* HfFe6Ge6 in #191: r²SCAN ΔEf -0.2 eV/atom
* C14H26CdN2O14S2 in #2: r2SCAN+rVV10 average volume per atom 9 A^3/atom
* Tl3Mn2Br3Cl4 in #71: r2SCAN+U+rVV10 E_hull 49 meV per atom, crystal density 5.36 g/cm3, spin-orbit-corrected formation energy per atom -1.206 eV/atom
* MgAgAl in Imma: r²SCAN interband contribution to ε2 at 0.5 eV 40, interband contribution to ε2 at 0.75 eV 68, interband contribution to ε2 at 1 eV 64, interband contribution to ε2 at 1.25 eV 42, interband contribution to ε2 at 1.5 eV 44, interband contribution to ε2 at 2 eV 29
* BaZrH2Cl8 in P-1: r²SCAN r2SCAN band gap before spin-orbit correction 3.75 eV
* C20H14I2N4O2 in #2: r2SCAN+rVV10 average volume per atom 12 A^3/atom [measured: volume 12.58 Å³/atom (293 K, diffraction)]
* Zr6CoAl2 in #189: r²SCAN average volume per atom 20 A^3/atom
* MgCu2-type YbFe2: r²SCAN bare intraband plasma frequency ħω_p 1.92 eV, lowest plasmon frequency 10.25 eV, Q_LSP (−ε′/ε″) at 633 nm 0.05, percentage of solar radiation absorbed by an opaque slab 38 %, luminous transmittance of a 10 nm thick film 21 %, average imaginary part of the interband relative permittivity (800–2500 nm) 50